DFT results

- Cs$_{2}$O (No. 166), shear strain of +3% between the [0001] and [1$\bar{1}$00] directions: PBE+D3 (remark: doubtful: it relaxed to a cell whose proportions differ from the given one's by over 8%) harmonic mean of the directional hole effective masses 2.041 m_e, strain energy per atom 0.244 meV per atom, tangential stress 0.083 GPa
- 2H-Si: PBEsol mean atomic volume 20.0 A^3/atom [lab value: Si (Fd-3m): volume 20.02 Å³/atom (300 K, diffraction)]
- Y2GeSnO7 (Cm), -0.75% biaxial strain in the (010) plane: optB88-vdW electron effective mass m* 0.46 m_e
- GaSb (No. 119), -2.25% uniaxial deformation along [110], cell otherwise fixed: LAK density of states N(E) averaged over approximately E$_{F}$ ± 0.2 eV 0.388 states/eV per atom, average Fermi velocity 12.01 10⁵ m/s, tension-positive uniaxial stress -2.319 GPa
- FeCoNi (No. 156): PET-OMat-S (machine-learned potential) mean atomic volume 11.1 A^3/atom
- rock-salt TaN: PBEsol B$_{0}$ 360 GPa [lab value: TaN (P-6m2): bulk modulus 351 GPa (powder, in situ high-pressure X-ray diffraction)]
- ordered In$_{0.5}$Al$_{0.5}$As$_{0.5}$Sb$_{0.5}$ (No. 160), -3.6% (0001) biaxial strain: PET-OMAD-S (machine-learned potential) mean atomic volume 27.2 A^3/atom
- Ge$_{3}$C (No. 156), same cell size and shape as Si$_{3}$C: PBEsol mean NN distance 2.034 angstrom, average distance from the Ge site to its first coordination shell 2.133 angstrom
- ordered Sc$_{0.75}$Ga$_{0.25}$N (No. 123), same cell size and shape as Sc$_{3}$InN$_{4}$: HSEsol computed bandgap 1.35 eV
- alpha-GaF$_{3}$, same cell size and shape as AlF$_{3}$: PBEsol (remark: without LO-TO splitting) highest-frequency Γ mode without LO–TO splitting 655 1/cm
- CuAlTe$_{2}$ (No. 156), -3% (0001) biaxial strain, out-of-plane dimension fixed: PBEsol minimum optical phonon frequency ω$_{min}$ at the Γ point (imaginary modes negative) 27.18 1/cm
- trigonal Se (No. 154): PBE+D3(BJ) unit-cell edge length a 4.040 angstrom, unit-cell parameter c 5.135 angstrom, density 5.419 g/cm3, mean NN distance 2.445 angstrom, shortest Se nearest-neighbour distance 2.445 angstrom, distance from Se to its farthest first-shell neighbor 2.445 angstrom [lab value: a = 4.36 Å (γ, hexagonal), density 4.81 g/cm³ (hexagonal chains, 298 K)]
- orthorhombic tridymite (SiO2) (C2221), -4.5% uniaxial strain along [010], other dimensions held: rigid-ion Morse (force field) strain energy per atom 7.830 meV per atom, tension-positive uniaxial stress -3.349 GPa
- AlBN$_{2}$ (No. 115), +2% (110) biaxial strain, out-of-plane dimension fixed: PBEsol harmonic mean of the directional hole effective masses 0.681 m_e, strain energy per atom 11.91 meV per atom, mean biaxial stress (tension positive) 11.68 GPa
- MoCuCo$_{2}$ (No. 123), same cell size and shape as TaCuCo$_{2}$: PBE density of states N(E) averaged over approximately E$_{F}$ ± 0.2 eV 1.165 states/eV per atom, average Fermi velocity 2.480 10⁵ m/s, maximum atom-resolved spin moment 0.000 μ_B
- ordered ZrGe$_{0.5}$Si$_{0.5}$O$_{4}$ (No. 82), -1% (001) biaxial strain: PBE mean atomic volume 10.3 A^3/atom
- ScInAlN$_{3}$ (No. 156), -0.75% (10$\bar{1}$0) biaxial strain: PBE computed bandgap 1.66 eV
- ordered Hf$_{0.5}$Zr$_{0.5}$N (No. 187), -1.5% strain applied along the [1$\bar{1}$00] axis: PBEsol average transverse strain 0.338 %
- Ti2NbVO8 (Cmm2): MACE-MPA-0 (machine-learned potential) mean atomic volume 11.2 A^3/atom
- ordered MoSTe$_{0.5}$Se$_{0.5}$ (No. 156), +1% strain applied along the [11$\bar{2}$0] axis: HSE06@PBE computed bandgap 0.76 eV
- ordered Mg$_{0.5}$Zn$_{0.5}$Te (No. 156), -1.2% (0001) biaxial strain: PBE+D3 harmonic mean of the directional hole effective masses 0.310 m_e, strain energy per atom 2.348 meV per atom, mean biaxial stress (tension positive) -0.989 GPa
- Cs$_{3}$ZnCl$_{5}$ (No. 140), -3% strain applied along the [110] axis: PBEsol electron effective mass m* 0.42 m_e
- TaVO$_{4}$ (No. 65): PBEsol density 7.514 g/cm3, mean NN distance 1.987 angstrom, unit-cell edge length a 6.556 angstrom, cell parameter along the b axis 6.659 angstrom, unit-cell parameter c 2.996 angstrom, mean V-site bond distance (CN = 6) 1.988 angstrom
- PdNi$_{3}$ (No. 65): PBEsol minimum optical phonon frequency ω$_{min}$ at the Γ point (imaginary modes negative) 113.1 1/cm
- ordered Hf$_{0.25}$Ti$_{0.75}$Ge$_{0.5}$Si$_{1.5}$ (No. 3): PBE mean atomic volume 15.2 A^3/atom
- IrCu (No. 2): revTPSS (remark: doubtful: it includes the strain energy of another functional's geometry) ΔH$_{f}$ 0.52 eV/atom
- c-BAs: GW (G₀W₀@PBE) computed bandgap 1.83 eV [lab value: band gap 1.82 eV (cubic (zinc blende), single crystal, 300 K, UV-visible absorption)]
- ZrTaTi$_{2}$Si$_{4}$ (No. 65): PET-MAD-S 1.6 (machine-learned potential) ΔE vs. Pmmm order -9.568 meV per atom
- ordered Ge$_{1.5}$Si$_{1.5}$N$_{4}$ (No. 9), -0.75% (001) biaxial strain: PBE unit-cell edge length a 8.019 angstrom, cell parameter along the b axis 13.83 angstrom, unit-cell parameter c 5.852 angstrom, density 4.240 g/cm3, mean NN distance 1.761 angstrom, shortest Si nearest-neighbour distance 1.725 angstrom
- GaAl$_{2}$P$_{2}$As (No. 156): PBEsol mean atomic volume 21.2 A^3/atom
- RuCo3Ag2 (Pmmm), on the lattice of RuCo3Ni2: WC density of states N(E) averaged over approximately E$_{F}$ ± 0.2 eV 1.044 states/eV per atom, near-E$_{F}$ spin polarization -34.44 %, maximum atom-resolved spin moment 1.533 μ_B
- CuNbO$_{3}$ (No. 148): PBE density 5.759 g/cm3, unit-cell edge length a 5.290 angstrom